formula & symmetry & system & measured & theory & remark & result \\
\hline
NbMoGe$_{2}$Si$_{2}$ & No. 22 & - & - & MS2 & doubtful: it includes the strain energy of another functional's geometry & enthalpy of formation -0.28 eV atom⁻¹ \\
Ni$_{2}$NCl & No. 115 & - & - & DFT (LDA) & without LO-TO splitting & highest phonon wavenumber at q = 0 (without LO–TO splitting) 759 cm⁻¹ \\
paraelectric LiNbO$_{3}$ & - & uniaxial [1-100] strain of +1% & unstrained LiNbO3 (R-3c): volume 10.29 Å³/atom (diffraction) & PET-MAD-S 1.6 (machine-learned potential) & - & volume 10.7 Å³ per atom \\
Pb2ZrHfO6 & Pmm2 & - & - & DFT-r2SCAN & - & density ρ 9.004 g/cm^3; average nearest-neighbour interatomic distance 2.135 angstrom; length of lattice vector a 4.124 angstrom; length of lattice vector b 8.253 angstrom; length of lattice vector c 4.227 angstrom; ⟨d$_{NN}$⟩ (Pb site, 4-fold coordination) 2.568 angstrom \\
ordered Sn$_{0.25}$Si$_{0.75}$O$_{2}$ & No. 65 & using the SnGe$_{3}$O$_{8}$ cell parameters & - & DFT-PBE & - & average electron effective mass 0.23 m_e \\
In$_{2}$GaYN$_{4}$ (indium gallium yttrium nitride) & No. 156 & - & - & PET-MAD-S 1.6 (machine-learned potential) & - & lowest zone-centre optic mode frequency (negative when imaginary) 33.42 cm⁻¹ \\
3C-SiC & F-43m & +2% biaxial strain in the (111) plane, other dimensions held & - & Tersoff (force field) & - & E$_{strained}$ − E$_{unstrained}$ 15.02 meV/atom; average of the two in-plane principal stresses (tension taken as positive) 11.13 GPa \\
tetragonal BaO2 & I4/mmm & - & - & DFT-PBE & - & lowest zone-centre optic mode frequency (negative when imaginary) 134.0 cm⁻¹ \\
Cu-Zn-Sn compound CuZn$_{3}$Sn$_{2}$ & No. 25 & biaxially strained by +1.5% in the (100) plane & - & PBE+SOC & - & density of states N(E) averaged over approximately E$_{F}$ ± 0.2 eV 0.302 states/eV per atom \\
In$_{3}$Al$_{2}$GaN$_{6}$ (indium aluminum gallium nitride) & No. 157 & - & - & PET-OMat-S (machine-learned potential) & - & lowest zone-centre optic mode frequency (negative when imaginary) 126.1 cm⁻¹ \\
TiO$_{2}$ (titanium oxide) & No. 225 & using the ZrO$_{2}$ cell parameters & unstrained TiO2 (anatase, I41/amd): electron mass 1 m_e (single crystal) & DFT-PBEsol & - & average electron effective mass 0.88 m_e \\
KSrBr3 & P4/mbm & - & - & PET-OMAD-S (machine-learned potential) & - & Hill shear modulus 7.44 GPa; aggregate Young's modulus Y (VRH) 19.80 GPa; stiffness matrix element C11 25.02 GPa; stiffness matrix element C12 20.29 GPa; stiffness matrix element C13 7.91 GPa; stiffness matrix element C33 54.78 GPa \\